At the r2SCAN+D3(BJ) level, the aluminum silicide Al3Si (Pm-3m, No. 221) (in the Al3Ge lattice) (remark: doubtful) shows an average DOS within approximately ±0.2 eV of the Fermi level of 0.429 states/eV per atom and an average electron speed at the Fermi level of 10.38 10⁵ m/s.

According to PBEsol+DMFT, the hafnium molybdenum vanadium carbide HfMo2VC4 (P4/mmm, No. 123) has a max. long-lived d moment (PM state) of 0.224 μB, a largest instantaneous d-shell moment m_inst of 1.784 μB and a quasiparticle mass enhancement 1/Z of 1.153.

At the DFT (PBEsol) level, the lanthanum zinc silicide LaZn3Si (I4mm, No. 107) shows a volume per atom of 18.2 Å^3/atom.

According to DFT (LDA), Al4BAs3Bi2 (R3m, No. 160) (in the Al4BAs3Sb2 lattice) has an average DOS within approximately ±0.2 eV of the Fermi level of 0.075 states/eV per atom.

According to hybrid DFT (HSE06), sodium peroxide (P4_2/mnm, No. 136) has a theoretical E_g^dir of 4.012 eV and a 50th-percentile optical transition energy of 10.91 eV.

Measurements on Zn (P63/mmc) find a band gap of 0 eV (a metal, no gap). At the r2SCAN+SOC level, face-centered cubic zinc shows a theoretical E_g of 0.00 eV.

According to r2SCAN+D3(BJ), Sb4Se4BrCl3 (P3m1, No. 156) (-3.6% strain along [1-100], no Poisson relaxation) has a theoretical E_g^dir of 1.117 eV.

At the evGW0@PBEsol level, the silver cadmium indium sulfide AgCd2InS4 (I-42m, No. 121) shows a theoretical E_g^dir of 1.569 eV.